- rhombohedral BiFeO3 in R3c: r2SCAN+D4 bulk elastic modulus 116 GPa [observed: bulk modulus 100 GPa (powder, synchrotron XRD in a diamond anvil cell at room temperature)]
- Nb in Im-3m: vdW-DF-cx bulk elastic modulus 183 GPa [observed: bulk modulus 170 GPa]